First-principles data

* α-molybdenum disilicide (I4/mmm): r²SCAN+D4 elastic constant C33 555 GPa, elastic constant C44 218 GPa, elastic constant C66 210 GPa [experimental value: C33 = 514.5 GPa, C44 = 204.2 GPa, C66 = 193.6 GPa]
* skutterudite rhodium triarsenide: B3LYP elastic constant C33 226 GPa, elastic constant C44 76.8 GPa, elastic constant C66 76.8 GPa
* alpha-Mg3Bi2 (P-3m1): optB86b-vdW elastic constant C33 70.4 GPa, elastic constant C44 14.5 GPa, elastic constant C66 15.0 GPa
* lithium hydride (Fm-3m): BEEF-vdW elastic constant C33 77.6 GPa, elastic constant C44 50.7 GPa, elastic constant C66 50.7 GPa [experimental value: C44 = 46.2 GPa (NaCl type, single crystal, 298 K, 7Li isotope, ultrasonic)]
* zinc-blende CdSe (F-43m): MS2 elastic constant C33 62.6 GPa, elastic constant C44 21.7 GPa, elastic constant C66 21.7 GPa
* chalcopyrite CuGaTe2 (I-42d): vdW-DF-cx elastic constant C33 74.3 GPa, elastic constant C44 33.1 GPa, elastic constant C66 33.7 GPa
* lead hafnate (Pbam): PBE0 elastic constant C33 257 GPa, elastic constant C44 78.5 GPa, elastic constant C66 84.1 GPa
* B2 cesium chloride: r²SCAN+D4 elastic constant C33 38.1 GPa, elastic constant C44 9.8 GPa, elastic constant C66 9.8 GPa [experimental value: C44 = 8.04 GPa (CsCl type, single crystal, 298 K, adiabatic)]
* gamma′-trinickel aluminide: revPBE+D3 elastic constant C33 279 GPa, elastic constant C44 160 GPa, elastic constant C66 160 GPa [experimental value: C44 = 125 GPa (quoted from Yoo)]
* SmScO3 (Pnma): BEEF-vdW elastic constant C33 271 GPa, elastic constant C44 81.8 GPa, elastic constant C66 98.9 GPa
* Be (P63/mmc): vdW-DF-cx elastic constant C33 362 GPa, elastic constant C44 163 GPa, elastic constant C66 140 GPa [experimental value: C33 = 336.4 GPa (hcp, single crystal, 298 K), C44 = 162.5 GPa (single crystal, 298 K, adiabatic), C66 = 132.8 GPa (hcp, 300 K)]
* γ-Ge3N4 (Fd-3m): LDA elastic constant C33 403 GPa, elastic constant C44 235 GPa, elastic constant C66 235 GPa